{"formula": "Sn₂Ge₅Si₅", "sg": "P1, triclinic", "xc": "PET-OMAD-S (machine-learned potential)", "modulus of rigidity (Hill average) [GPa]": 34.84, "aggregate Young's modulus Y (VRH) [GPa]": 89.04, "VRH Poisson's ratio": 0.278, "Vickers hardness HV from an empirical formula [GPa]": 5.261, "longitudinal wave velocity of the polycrystalline aggregate [km s⁻¹]": 5.067, "transverse wave speed cT in a polycrystalline solid [km s⁻¹]": 2.810}
{"formula": "calcite-type ScBO₃", "xc": "SCAN", "harmonic mean of the directional hole effective masses [m_e]": 1.728}
{"formula": "Sc₃InAl₂N₆", "sg": "Cm, monoclinic", "case": "(001) biaxial strain, ε = -0.75%", "xc": "LDA", "CBM effective mass [m_e]": 0.48}
{"formula": "TiO₂", "sg": "Fd-3m, cubic", "xc": "HSE06", "theoretical smallest valence-to-conduction band gap at the same k-point [eV]": 4.827, "expt.": "TiO2 (anatase, I41/amd): smallest direct gap 3.98 eV (experiment quoted from earlier work)"}
{"formula": "LiNbO₃", "sg": "C2/m, monoclinic", "case": "(001) biaxial strain, ε = -1%", "xc": "PBE", "energy relative to the unstrained structure [meV atom⁻¹]": 1.928, "mean in-plane stress (negative in compression) [GPa]": -2.223}
{"formula": "MgZnSiO₄", "sg": "C2/m, monoclinic", "case": "ε_[010] = -2%, uniaxial", "xc": "r2SCAN", "CBM effective mass [m_e]": 0.38}
{"formula": "BaFe2V2O8", "sg": "P1", "xc": "PBE+U", "cell volume per atom [Å³/atom]": 13.7}
{"formula": "MgSiN₂", "sg": "P3m1, trigonal", "xc": "LDA", "cell volume per atom [Å³/atom]": 10.7}
{"formula": "Cd3S2Te", "sg": "I-4m2", "xc": "PBEsol", "cell volume per atom [Å³/atom]": 27.5}
{"formula": "NiPd₃", "sg": "Pm-3m, cubic", "xc": "PBEsol", "Debye temperature from elastic constants [K]": 344.7}
{"formula": "B2 NiAl", "sg": "Pm-3m, cubic", "case": "(110) biaxial strain, ε = -1.6%", "xc": "PBEsol", "cell volume per atom [Å³/atom]": 11.5, "expt.": "unstrained NiAl (Pm-3m): volume 11.96 Å³/atom (diffraction)"}
{"formula": "AgCuSn₂", "sg": "P4mm, tetragonal", "xc": "rev-vdW-DF2", "remark": "doubtful", "average band velocity magnitude at EF [10⁵ m/s]": 8.762}